First-principles data

NiSi2 (I4/mcm, no. 140), neutral Ni-on-Si antisite defect (Ni_{Si}), (001)-oriented, in-plane biaxial strain of +0.8%, supercell size 24 atoms by DFT (PBEsol) -> density of states within about 0.4 eV of the Fermi energy 0.332 states/eV per atom
Bi4Sb4S6Te5Se (Pm, no. 6) by PBE+D3 -> formation energy from the elements -0.2 eV atom⁻¹
InAg3O2 (R-3m), Mg substituting for In, 1 in 4 by DFT (r2SCAN) (remark: doubtful: it includes the strain energy of another functional's geometry) -> substitution energy -1.7 eV
Mg4S2SeTe (P3m1, no. 156), (11-20) facet, 10.5 Å thin film by PET-MAD-S 1.6 (machine-learned potential) -> surface energy 0.4 J m-2
BaAl4, slab cut parallel to the (100) plane, around 9 angstroms thick, outermost aluminum swapped out for zinc by DFT (PBE) -> calculated band-gap energy 0.0 eV
Mg2Zn2S3Se (P3m1, no. 156), (11-20) facet, 7.9 Å thin film by DFT (PBEsol) -> mean distance to the closest neighbouring atom 2.332 Å, film thickness measured between the outermost atomic centers 6.485 Å, minimum nearest-neighbour distance 2.235 Å
rock-salt PbSe (Fm-3m, no. 225) by SCAN -> volume 29 A^3/atom; vs experimental value: volume 28.45 Å³/atom (120 K, diffraction)
Ag2CuAl3 (P3m1), neutral H interstitial, 24-atom cell by DFT (PBE) -> largest host-atom relaxation distance 0.045 Å